First-principles data

## TaVO₄ (P-4m2), at a pressure of 2.5 GPa
PBEsol results
calculated band gap: 0.00 eV

## NdOBr (neodymium oxide bromide) (Cmme), -0.75% axial strain in the [100] direction
PBE0 results
calculated band gap: 5.25 eV

## GeO₂ (germanium oxide) (I-4m2), under biaxial strain of -1% in the (100) plane
HSE06@PBE results
calculated band gap: 5.22 eV
expt.: unstrained GeO2 (rutile, P42/mnm): band gap = 4.6 eV

## Al₃CuNi₃Pt (P4mm)
r2SCAN results
calculated band gap: 0.00 eV

## InGa3S4 (P3m1)
HSE06@PBE results
calculated band gap: 2.06 eV

## Cu₂Ni₂Al (R-3m)
r2SCAN results
calculated band gap: 0.00 eV

## InAlGa₂Y₂N₆ (P1), ordered P1 structure with 50% unlike-atom pairs
r2SCAN+D3(BJ)-ATM results
calculated band gap: 2.63 eV

## corundum-type indium sulphide, under biaxial strain of -1.5% in the (11-20) plane
PBE+D3(BJ) results
calculated band gap: 0.67 eV
expt.: unstrained In2S3 (β, I41/amd): band gap = 2.0 eV (direct)

## Y₂GaN₃ (P3m1)
r2SCAN results
calculated band gap: 0.92 eV

## LaAsTe (Pnma), under biaxial strain of +2.4% in the (001) plane
PBE+D3(BJ) results
calculated band gap: 0.00 eV

## CoCl₂ (cobalt dichloride), free-standing 2D crystal, uniaxially strained by +1.5% along a shortest lattice vector
PBE results
calculated band gap: 0.40 eV

## TiZrSi₂ (Pmn2₁), under biaxial strain of +1.6% in the (010) plane, other dimensions fixed
PBE results
calculated band gap: 0.00 eV

## Ge₅Si₁₁ (Pm)
r2SCAN results
calculated band gap: 0.65 eV

## CdZn4S5 (I-4m2), +2% biaxial strain in the (110) plane
PBE results
calculated band gap: 1.54 eV
expt.: CdZn4S5 (alloy, F-43m): band gap = 3.25 eV (film, 190 nm, optical absorption)

## Y₂O₂Te (yttrium oxytelluride) (I4/mmm)
PBE0 results
calculated band gap: 2.56 eV

## CoNiIn2 (P4/mmm)
PBEsol results
calculated band gap: 0.00 eV